First-principles data

compound, symmetry, system, functional, result, experiment
Na2TaNbO6, P4/mmm, "-4.5% uniaxial strain along [100], other dimensions held", GGA-PBEsol, "energy relative to the unstrained cell 42.50 meV/atom; uniaxial stress, positive in tension -26.24 GPa", -
Na2CO3, C2/m, -, RPBE, volume 13 Å³ per atom, "volume 11.56 Å³/atom (295 K, diffraction)"
manganese thiophosphate, -, "sheet, on the lattice of MnPSe3", HSE, largest spin moment on one atom 4.500 μB, -
beta-gallium sesquioxide, C2/m, +3% uniaxial strain along [010], PET-OMAD-S (machine-learned potential), volume 11 Å³ per atom, "unstrained Ga2O3 (C2/m): volume 10.44 Å³/atom (273 K, diffraction)"